formula  space group  case  functional  remark  result  experiment
Fe4Co3  I4/mmm  at 8 GPa  DFT (PBEsol)  -  DOS near E$_F$ (about ±0.2 eV) 0.775 states/eV per atom; spin polarization ratio near the Fermi energy -59.06 %; highest spin moment of any atom 2.640 μ_B  -
PdBaCl$_6$  R-3m, No. 166  -  M05-2X  doubtful: the run may have ended in a false, metastable or unconverged electronic or spin state  calculated band-gap energy 4.39 eV  -
SnAuZr  P6$_3$/mmc, No. 194  -  DFT (PBEsol)  -  energy relative to the Pnma phase 17.40 meV atom⁻¹  -
CuPtRh$_6$  C2/m, No. 12  -  DFT (PBEsol)  -  DOS near E$_F$ (about ±0.2 eV) 1.232 states/eV per atom  -
GaNiGe$_2$O$_6$  R3, No. 146  lattice fixed to that of NiGaPb$_2$O$_6$  r2SCAN meta-GGA  -  mean NN distance 1.951 Å; ⟨d⟩ from the Ge site to its 6 NNs 2.155 Å  -
PtPdGe  P6$_3$mc, No. 186  (0001)-plane biaxial strain: +2.4%  r2SCAN meta-GGA  -  unit cell dimension a 4.190 Å; unit-cell edge length c 6.389 Å; density 12.79 g/cm3; mean NN distance 2.537 Å; shortest center-to-vertex distance in the Pt coordination polyhedron 2.506 Å; largest Pt–ligand distance in the first coordination shell 2.921 Å  -
Ga7N3As3Sb  Imm2  -1% uniaxial strain along [100]  r2SCAN meta-GGA  -  unit cell dimension a 3.630 Å; unit-cell parameter b 3.733 Å; unit-cell edge length c 36.94 Å; density 5.815 g/cm3; mean NN distance 2.212 Å; shortest center-to-vertex distance in the As coordination polyhedron 2.372 Å  -
Hg$_2$TlKSb$_2$  P-3m1, No. 164  -  MACE-MPA-0+D3(BJ) (machine-learned potential)  -  volume per atom 31.8 Å³/atom  -
HfIrNiSi2  Cccm  -  DFT-LDA  -  volume per atom 13.9 Å³/atom  -
barium magnesium tungstate (Ba$_2$MgWO$_6$)  P4/mmm, No. 123  P4/mmm-ordered, unlike-pair fraction 67%  r2SCAN meta-GGA  -  total-energy difference E − E(ordered Fm-3m) 100.8 meV atom⁻¹  -
NaNCO  R3m  -  HSE06@PBE  -  calculated smallest valence-to-conduction band gap at the same k-point 6.062 eV  -
Ge4Sn2SeTe5  P3m1  -  HSE06 hybrid DFT  -  calculated band-gap energy 0.49 eV  -
lead metavanadate (PbV$_2$O$_6$)  Pmma, No. 51  -  r2SCAN meta-GGA  -  hole effective mass (harmonic mean over directions) 1.423 m_0  -
Ni$_6$Co$_2$MnFe$_3$  Pm, No. 6  -  DFT (PBEsol)  -  volume per atom 10.8 Å³/atom  -
Pt5Ag  P-62m  -  EAM (force field)  -  volume per atom 15.2 Å³/atom  -
thallium(I) selenide (Tl$_2$Se)  P-3m1, No. 164  -  PET-OMAD-S (machine-learned potential)  -  volume per atom 30.8 Å³/atom  -
Hf$_3$Sc$_5$As$_8$  R-3m, No. 166  -  r2SCAN meta-GGA  -  E$_f$ -1.46 eV per atom  -
1T-hafnium diselenide  P-3m1, No. 164  -  r²SCAN+D3(BJ)  -  conduction-band effective mass 0.49 m_0  -
CrMoSi3C5  R3m  -  SevenNet-l3i5 (machine-learned potential)  -  Hill shear modulus 65.16 GPa; Hill Young's modulus E$_H$ 179.3 GPa; elastic constant C$_{11}$ 358.3 GPa; elastic constant C$_{12}$ 166.7 GPa; elastic constant C$_{13}$ 184.7 GPa; elastic constant C$_{33}$ 388.8 GPa  -
SnSSe  Pm, No. 6  -  rev-vdW-DF2  -  hole effective mass (harmonic mean over directions) 0.678 m_0  -
Fe$_4$PbAs$_{10}$O$_{22}$  P-1, No. 2  (001)-plane biaxial strain: +0.5%  r²SCAN+rVV10  not the ground state  volume per atom 14.7 Å³/atom  unstrained Fe4PbAs10O22 (P-1): volume = 15.02 Å³/atom (diffraction)
C$_{10}$H$_4$N$_2$S$_2$  P-1, No. 2  (010)-plane biaxial strain: -0.5%  HSE06+D3  -  unit cell dimension a 3.861 Å; unit-cell parameter b 7.537 Å; unit-cell edge length c 8.102 Å; density 1.553 g/cm3; mean NN distance 1.235 Å; shortest center-to-vertex distance in the N coordination polyhedron 1.158 Å  -
HgSn$_4$Se$_5$  I4/mmm, No. 139  -  PET-OMat-S (machine-learned potential)  -  bulk modulus B$_0$ 45 GPa  -
Sn$_2$AuPd$_3$Sb$_6$  R-3, No. 148  -  r2SCAN meta-GGA  -  E$_f$ -0.25 eV per atom  -